crystal  symmetry  system  theory  remark  result  observed
zirconium nitride  P6_3/mmc, no. 194  (10-10) face, t_film = 11.0 Å  GGA-PBE  -  density of electronic states g(E) within roughly 0.2 eV on either side of the Fermi level 0.378 states/eV per atom  -
Ta3Nb2WC6  P-62m  -  LDA  -  E_f -0.22 eV per atom  -
tantalum pentoxide  Cmmm, no. 65  substitutional chlorine on the oxygen site (ClO) (site 3 of 3), site fraction 1/20  r²SCAN  -  substitution energy E_sub 3.66 eV  -
ordered Mg2Si0.25Ge0.75  Pm-3m, no. 221  -  GGA-PBE  -  bulk modulus 52 GPa  -
SrAlGe  P-6m2, no. 187  -  r2SCAN+SOC  -  cell volume per atom 25.5 Å^3/atom  -
ZrSnN2Cl2  -  free-standing 2D crystal  GGA-PBEsol  -  VBM depth below vacuum 7.03 eV  -
Ge2BiSbTe5  Cm, no. 8  -  MACE-MPA-0 (machine-learned potential)  -  cell volume per atom 33.2 Å^3/atom  -
t-tellurium  -  substitutional iodine atom (ITe), biaxial ε_∥ = +1% on (0001), 3.7% I  PBE+D3(BJ)  -  lattice constant a 4.353 Å; cell parameter along the c axis 6.084 Å; avg. dopant–NN distance (2 neighbors) 3.216 Å; lattice volume change on a per-atom basis 3.138 %  -
Hg3S2Se  I-4m2, no. 119  (100) face, t_film = 4.2 Å  GGA-PBE  -  VBM depth below vacuum 5.30 eV  -
MoRu  P-6m2, no. 187  (11-20) face, t_film = 6.8 Å  revPBE  doubtful: it includes the strain energy of another functional's geometry  surface energy per unit area 2.48 J m-2  -
Ta2NbN3  P3, no. 143  neutral vacancy on the nitrogen sublattice (VN) (next to 2 Nb and 3 Ta), 36-atom cell, chemical potentials of the pure elements  GGA-PBEsol  -  formation enthalpy 3.53 eV  -
hcp copper  P6_3/mmc, no. 194  (0001) face, t_film = 8.4 Å  GGA-PBE  -  density of electronic states g(E) within roughly 0.2 eV on either side of the Fermi level 0.367 states/eV per atom  -
ordered Zn0.25Cd0.75O  P-43m, no. 215  -  vdW-DF  -  E_f -1.32 eV per atom  -
molybdenum disulfide  -  neutral molybdenum on the sulfur site (MoS) in a sheet, periodic cell with 36 atoms  GGA-PBE  doubtful  VBM depth below vacuum 4.77 eV  -
Cu2ZnSnS4  I-4  under +2% of biaxial strain in the (001) plane  GGA-PBEsol  -  lattice constant a 5.490 Å; cell parameter along the c axis 10.46 Å  unstrained Cu2ZnSnS4 (I-4): a = 5.455, c = 10.88 Å
InGa2Al2As5  R3m, no. 160  (11-20) face, t_film = 4.0 Å  LDA  -  electron affinity χ 3.94 eV  -
PdPt3  Pm-3m, no. 221  (111) face, t_film = 11.4 Å  GGA-PBE  -  density of electronic states g(E) within roughly 0.2 eV on either side of the Fermi level 2.001 states/eV per atom  -
NaAgGa2Br8  Amm2  -  PBE+D3(BJ)  doubtful  cell volume per atom 33.3 Å^3/atom  -
rock-salt YBi  Fm-3m  (001) surface, 9.5 Å film  GGA-PBEsol  doubtful: it includes the strain energy of another functional's geometry  surface energy per unit area 0.60 J m-2  -
Os4Cd3Si3  C2/m  neutral Si vacancy (next to 2 Cd, 5 Os and 5 Si), 30-atom cell, from the pure elements  GGA-PBEsol  -  formation enthalpy 2.65 eV  -
CsCuO  Cmcm, no. 63  (100) face, t_film = 5.9 Å  MACE-MPA-0+D3(BJ) (machine-learned potential)  -  surface energy per unit area 0.30 J m-2  -
Si3GeSn2  I-4m2, no. 119  (100) face, hydrogen-terminated film, 4.1 Å thick  LDA  -  electron affinity χ 3.50 eV  -
CoFe  P-6m2, no. 187  (11-20) face, t_film = 4.9 Å  LDA  doubtful  work function φ 4.34 eV  -
In2AlNSb2  P3m1, no. 156  neutral vacancy on the indium sublattice (VIn) (4-fold site), periodic cell with 24 atoms  LDA  -  density of electronic states g(E) within roughly 0.4 eV on either side of the Fermi level 0.310 states/eV per atom  -